First-principles data

compound & space group & system & functional & remark & result & experiment \\
\hline
Ge2SeTe & - & sheet & hybrid DFT (HSE06) & doubtful: it relaxed to a cell whose proportions differ from the given one's by over 8% & computed widest gap in the density of states around E$_F$ 1.337 eV; computed energy gap between occupied and unoccupied states 1.337 eV & - \\
H6 Li1 Na1 Si1 & P312 & Na$_\text{Si}^{0}$, 72-atom supercell & DD-RSH-CAM & - & computed widest gap in the density of states around E$_F$ 2.511 eV; computed energy gap between occupied and unoccupied states 0.000 eV & - \\
ordered SnSi$_{1.5}$Ge$_{0.5}$C$_2$(010) surface & Imm2 & film thickness 5.1 Å & DFT-PBEsol & - & electron work function 5.00 eV & - \\
Mg3 O14 P2 Pb3 Te1 & P321 & N$_\text{O}$ (site 3 of 3), 1 out of 28 & DFT (r2SCAN) & - & net magnetic moment of the simulation cell (spin only) 1 Bohr magnetons; maximum site-projected spin moment 0.555 Bohr magnetons & - \\
ε1-Cu3Ge & Pmmn & (001) surface, 13.5 Å film & r2SCAN+SOC & - & density of electronic states g(E) within roughly 0.2 eV on either side of the Fermi level 0.285 states/eV per atom & - \\
hcp silver & P6$_3$/mmc & Na$_\text{Ag}$, 1 out of 36 & r2SCAN+SOC & - & density of electronic states g(E) within roughly 0.4 eV on either side of the Fermi level 0.264 states/eV per atom & - \\
vanadium diselenide (VSe$_2$) & R3m & 2D form, N = 2 layers & LDA+SOC & - & electron work function 5.77 eV & VSe2 (P-3m1): work function 5 eV (film, 1 layer, 300 K, synchrotron photoemission) \\
Bi1 F6 Rb3 & R3 & V$_\text{Rb}^{0}$ (site 3 of 3), 30-atom supercell, elemental reference states & WC & doubtful: it includes the strain energy of another functional's geometry & formation energy E$_f$ 5.27 eV & - \\
triiron silicide (Fe$_3$Si) & P6$_3$/mmc & In$_\text{Si}$, 16.7% In substitution & PBEsol+DMFT & - & largest screened d-shell local moment in the paramagnetic phase 1.198 Bohr magnetons; largest unscreened (instantaneous) d-shell local moment 2.056 Bohr magnetons & - \\
D019 Ti3Sn & P63/mmc & (10-10) surface, 10.1 Å film & r2SCAN+SOC & - & electron work function 4.34 eV & - \\
Br3 K2 Rb1 & P1 & - & PET-OMAD-S+D3(BJ) (machine-learned potential) & - & Debye temperature (elastic) 151.5 K & - \\
Pb6SSe3Te2 & P4mm & neutral S-on-Se antisite (site 3 of 3), 24-atom cell, from the pure elements & PET-OMat-S (machine-learned potential) & - & formation energy E$_f$ 0.14 eV & - \\
Al5 As5 Ga1 Sb1 & P3m1 & Se$_\text{Sb}$, 1 out of 4 & rev-vdW-DF2 & doubtful: it includes the strain energy of another functional's geometry & substitution energy -0.74 eV & - \\
TiFe2Co5 & I4/mmm & (100) surface, 3.9 Å film & PBEsol+DMFT & - & largest screened d-shell local moment in the paramagnetic phase 2.657 Bohr magnetons; largest unscreened (instantaneous) d-shell local moment 2.833 Bohr magnetons & - \\
Fe2CoAl4 & I4/mmm & In substituting for Al, 1 in 16 & MACE-MPA-0 (machine-learned potential) & - & substitution energy 1.56 eV & - \\
V3C & Pmmn & (100) surface, 4.1 Å film & DFT (r2SCAN) & - & density of electronic states g(E) within roughly 0.2 eV on either side of the Fermi level 1.140 states/eV per atom & - \\
tetragonal scheelite bismuth vanadate & I4$_1$/a & Nb$_\text{Bi}$, 1 out of 4 & TASK & - & net magnetic moment of the simulation cell (spin only) 2 Bohr magnetons; maximum site-projected spin moment 0.992 Bohr magnetons & - \\
Cr3B2 & P4/mbm & (101) surface, 5.1 Å film & DFT (LDA) & doubtful: it includes the strain energy of another functional's geometry & γ$_{surf}$ 4.36 J m⁻² & - \\
P1 Pt3 Sr4 & Pmm2 & Hf$_\text{Sr}$ (next to 4 P and 3 Pt), 1 out of 16 & DFT (r2SCAN) & - & substitution energy 0.99 eV & - \\
In2MnZr2S6 & C2/m & - & hybrid DFT (HSE06) & not the ground state & formation enthalpy -1.25 eV atom⁻¹ & - \\
beta-bismuth tantalate & - & Fe$_\text{Ta}$ (site 2 of 2), 12.5% Fe substitution & DSH & - & computed energy gap between occupied and unoccupied states 1.623 eV; net magnetic moment of the simulation cell (spin only) 3 Bohr magnetons; maximum site-projected spin moment 3.644 Bohr magnetons & - \\
La3Cu4P4 & Immm & neutral La vacancy (14-fold site), 33-atom cell, from the pure elements & DFT (r2SCAN) & - & formation energy E$_f$ 3.07 eV & - \\
Au10 Ca1 Pd2 & P-1 & V$_\text{Au}^{0}$ (14-fold site), 26-atom supercell & hybrid DFT (HSE06) & - & density of electronic states g(E) within roughly 0.4 eV on either side of the Fermi level 0.262 states/eV per atom & - \\
Ga1 In1 Sr1 Zn2 & I4mm & V$_\text{Zn}^{0}$, 25-atom supercell & hybrid DFT (HSE06) & - & density of electronic states g(E) within roughly 0.4 eV on either side of the Fermi level 0.349 states/eV per atom & - \\
S4 Si1 Tl4 & Cc & Cd$_\text{Tl}$ (site 1 of 4), 1 out of 16 & r2SCAN+rVV10 & - & net magnetic moment of the simulation cell (spin only) 1 Bohr magnetons; maximum site-projected spin moment 0.155 Bohr magnetons & - \\
ordered In$_{0.375}$Ga$_{0.625}$Te$_{0.5}$Se$_{0.5}$ & Pm & - & r2SCAN+D3(BJ) & - & a 6.969 angstrom; lattice constant b 4.014 angstrom; cell length c 16.93 angstrom & - \\
La2 Se5 Sn1 & - & thin film exposing the (100) face, roughly 12 angstroms thick, using the ordered phase's crystallographic axes, outermost selenium atoms replaced by sulfur & DFT-PBEsol & - & computed electronic band gap 0.00 eV & - \\
Mo3 S1 Se4 Te1 & Cm & - & PET-MAD-S 1.6 (machine-learned potential) & doubtful: it includes the strain energy of another functional's geometry & formation enthalpy -0.70 eV atom⁻¹ & - \\
Cd5 Mg1 S6 & R3 & Sb$_\text{S}$ (site 4 of 4), 16.7% Sb substitution & SOGGA & doubtful & net magnetic moment of the simulation cell (spin only) 0.401 Bohr magnetons; maximum site-projected spin moment 0.094 Bohr magnetons & - \\
Cr1 Pt3 Si4 Y2 & P-4m2 & V$_\text{Pt}^{0}$ (5-fold site), 30-atom supercell & PBEsol+DMFT & - & largest screened d-shell local moment in the paramagnetic phase 2.825 Bohr magnetons; largest unscreened (instantaneous) d-shell local moment 3.235 Bohr magnetons & - \\
Al3 As1 In4 P6 & R3m & Hg$_\text{In}$ (site 1 of 4), 1 out of 12 & DFT-PBEsol & - & substitution energy 1.27 eV & - \\
Mo1 Nb1 P3 Ta1(010) surface & Cm & film thickness 4.9 Å & r2SCAN+SOC & doubtful: it includes the strain energy of another functional's geometry & γ$_{surf}$ 2.28 J m⁻² & - \\